ScTaN2O [Pmc21]
functional: PBEsol
hole effective mass (harmonic mean over directions): 0.660 m_e
arithmetic mean of the Voigt and Reuss shear moduli: 37.21 GPa
Hill-averaged Young's modulus: 103.3 GPa
Poisson's ratio (Voigt–Reuss–Hill average): 0.388
v$_{L}$ (polycrystal): 5.184 km/s

Cs2PbSb2 [Ibam]
functional: PBEsol
wavenumber of the lowest-lying optical phonon at the Brillouin zone centre (negative if imaginary): 30.03 1/cm

NbIrZn [P-62m]
functional: vdW-DF-C09
DOS near E$_{F}$ (about ±0.2 eV): 0.827 states/eV per atom

TaRu$_{5}$Si$_{4}$ [P4/mmm, tetragonal], +1.5% (110) biaxial strain, out-of-plane dimension fixed
functional: PBEsol
remark: doubtful
elastic strain energy: 10.92 meV per atom

delafossite AgAlO2 [R-3m]
functional: SCAN
calculated VBM–CBM gap: 1.80 eV
experimental value: optical gap 3.6 eV (powder, diffuse reflectance)

KInO$_{2}$ [P6$_{3}$/mmc, hexagonal]
functional: HSE06
remark: without LO-TO splitting
highest-frequency Γ mode without LO–TO splitting: 522 1/cm

Nb$_{2}$SnSSe$_{5}$ [P3m1, trigonal]
functional: r2SCAN+D3(BJ)
density: 5.889 g/cm^3
mean NN distance: 2.605 Å
lattice parameter along the a axis: 3.592 Å
cell length c: 18.45 Å
average distance from the Nb site to its 6 nearest neighbors: 2.594 Å

Zn$_{3}$S$_{2}$Se [I$\bar{4}$m2, tetragonal], -1.5% equibiaxial strain in (100)
functional: PBEsol
calculated direct gap E$_{g}$,dir: 1.705 eV